compound  symmetry  case  theory  remark  result  measured
AlC₃NS₂Cl₅  P1̄, #2  -  r²SCAN+rVV10  -  V/N 21.6 Å^3/atom  volume = 22.63 Å³/atom (293 K, diffraction)
L12 MnZn₃  Pm3̄m, #221  -  r2SCAN meta-GGA  -  mean formation energy of a set of vacancies 0.86 eV  -
Bi₃SbTe₆  P2₁/m, #11  interstitial Ga  a hydrogen-like model (on r²SCAN+rVV10's band mass)  a hydrogen-like estimate  donor ionisation energy (EC − ED) 0.00 eV  -
Ca₂Fe₂Ni₁₅(0001)  R3̄m, #166  -  r2SCAN meta-GGA  on the CaNi3 side of (0001), next to Ca and Ni  r²SCAN barrier height ΔE‡ for dissociating adsorbed H₂O 0.31 eV; ETS for H₂O dissociation in r2SCAN -0.43 eV; EFS(H₂O dissociation, adjacent fragments, r²SCAN) -2.32 eV  -
BiSe2  R-3m  -  r²SCAN+D4  -  bulk modulus K 39 GPa  -
Ba₃AlSb₃  Cmce, #64  neutral vacancy on the Al sublattice  r²SCAN+rVV10  -  ΔM_tot per vacancy 0.00 μB  -
rhombohedral K₂Sn₂O₃  -  -  r²SCAN+rVV10  -  V/N 20.7 Å^3/atom  volume = 21.28 Å³/atom (diffraction)
AgCu₇P₈N₁₆  I4̄, #82  -  DFT (PBEsol)  -  formation energy from the elements -0.24 eV/atom  -
Ag2GeS3  Cmc21  -  r2SCAN meta-GGA  -  static dielectric constant κ 10.3  -
Ta2Nb3  I4/mmm  (001) surface  r2SCAN meta-GGA  -  E_vac − EF 3.62 eV  -
FeNb₃Se₆  P6₃22, #182  -  r2SCAN meta-GGA  -  formation energy from the elements -0.93 eV/atom  -
Ca₄Zr₃TiO₁₂  I4mm, #107  -  r²SCAN+rVV10  -  formation energy from the elements -3.48 eV/atom  -
YPS  Pnma, #62  -  r2SCAN meta-GGA  -  formation energy from the elements -1.80 eV/atom  -
W₂Si(312)  I4/mcm, #140  -  r2SCAN meta-GGA  -  surface energy per unit area 2.71 J/m^2  -
KCaP  P4/nmm  -  HSE06 hybrid DFT  -  calculated band gap Eg 2.41 eV  -
Nb₃B₂  P4/mbm, #127  interstitial S  r2SCAN meta-GGA  with one B atom pushed out of its site, sensitive to the k-mesh, with the framework broken  S–host binding energy for a single guest atom -3.27 eV  -